Q: What does HSEsol give for K3In2I5 in C2/m?
A: The computed band gap is 3.05 eV.

Task: estimate the BEEF-vdW result for Mg2STe in R3m.
Answer: computed band gap 1.61 eV

Task: estimate the DFT-LDA result for MgSc2O4 in Fd-3m.
Answer: computed band gap 3.74 eV

Q: What does GGA-PBEsol give for LiNa2SbSeS3 in Cm, No. 8?
A: The computed band gap is 1.52 eV.

Task: estimate the r2SCAN meta-GGA result for Cd3STe2 in C2, No. 5.
Answer: computed band gap 0.40 eV

Task: estimate the HSE06 hybrid DFT result for stannite-type copper cadmium tin selenide.
Answer: computed band gap 0.63 eV
As measured, it has a band gap of 0.96 eV.

Q: What does HSE06 hybrid DFT give for Cs2Rb2K3NaS4 in Fmm2, No. 42?
A: The computed band gap is 3.21 eV.

Task: estimate the HISS result for 2H-niobium diselenide (+1.5% [1-100]/[0001] shear strain).
Answer: computed band gap 0.00 eV
When unstrained NbSe2 (P63/mmc) is measured, the band gap is 0 eV (a metal, no gap).

Task: estimate the HSE06+D3(BJ) result for W2Ti2S7Se in P3m1, No. 156.
Answer: computed band gap 0.00 eV

Q: What does MS-PBEl give for MAX-phase V2CGe (+2.25% [1-100]/[11-20] shear strain)?
A: The computed band gap is 0.00 eV.
When unstrained V2CGe (MAX phase, P63/mmc) is measured, the band gap is 0 eV (a metal, no gap).

Task: estimate the HSE06 hybrid DFT result for Ba3La3AlGa2Si3 in C2, No. 5.
Answer: computed band gap 0.00 eV

Q: What does rMGGAC give for SrLa2S2F4 in I4/mmm, No. 139 (-1% isotropic strain within the (001) plane)?
A: The computed band gap is 2.39 eV.

Q: What does HSE06 hybrid DFT give for stannite copper cadmium tin sulfide in I-42m, No. 121 (+2.4% axial strain in the [100] direction)?
A: The computed band gap is 1.15 eV.
Experimentally, unstrained Cu2CdSnS4 (tetragonal, I-42m) has a band gap of 1.38 eV.

Task: estimate the HSE06 hybrid DFT result for Cr2MoVN4 in P3m1, No. 156.
Answer: computed band gap 0.00 eV

Task: estimate the r²SCANh result for KLa2FeO6 in R-3, No. 148.
Answer: computed band gap 2.37 eV

Task: estimate the GAM result for ScAsO4 (scandium arsenate) in Pbcn, No. 60.
Answer: computed band gap 3.58 eV

Task: estimate the HSEsol result for InAl6Sb3As4 in C2/m, No. 12 (pressurized to 8 GPa).
Answer: computed band gap 0.00 eV

Q: What does RS-DDH give for RbZnScBr6 in P312?
A: The computed band gap is 5.49 eV.

Q: What does GGA-PBEsol give for In3Al2As2Sb3 in R3m?
A: The computed band gap is 0.00 eV.

Task: estimate the HSE06 hybrid DFT result for Ag2Ga5Al in I4/mmm.
Answer: computed band gap 0.00 eV

Task: estimate the HSE12s result for Ti3NbMoSi3 in P4mm.
Answer: computed band gap 0.00 eV

Task: estimate the HSE06 hybrid DFT result for KNa2BP2 in I4/mmm, No. 139.
Answer: computed band gap 2.45 eV

Task: estimate the HSE12s result for PdF3 in R-3c (remark: doubtful: it relaxed to a cell whose proportions differ from the given one's by over 8%).
Answer: computed band gap 0.00 eV

Q: What does WC give for Ru5Ni in P-6m2, No. 187 (pressurized to 20 GPa)?
A: The computed band gap is 0.00 eV.

Task: estimate the DD-r²SCANH result for ZnWO4 (zinc tungstate) in P2/c, No. 13 (-2.4% axial strain in the [001] direction).
Answer: computed band gap 5.01 eV

Q: What does HSE06 hybrid DFT give for CsRbAg2Se2 in P4mm, No. 99 (in the CsRbNa2Se2 lattice)?
A: The computed band gap is 1.50 eV.

Q: What does r2SCAN meta-GGA give for In2AlBP4 in Amm2, No. 38?
A: The computed band gap is 0.55 eV.

Q: What does LAK give for Au2CuZn in P4/mmm?
A: The computed band gap is 0.00 eV.

Task: estimate the HSE06 hybrid DFT result for Ta2W4Nb in R-3m, No. 166.
Answer: computed band gap 0.00 eV

Q: What does HSE06 hybrid DFT give for K2NiF4-type dicalcium silicate (+3% [001]/[100] shear strain)?
A: The computed band gap is 6.13 eV.

Q: What does PBEsol+DMFT give for Ru5Ge in P-3m1, No. 164?
A: The computed band gap is 0.00 eV.

Task: estimate the r2SCAN meta-GGA result for Hf2ZrVN4 in P4mm (on the lattice of Hf2ZrTiN4).
Answer: computed band gap 0.00 eV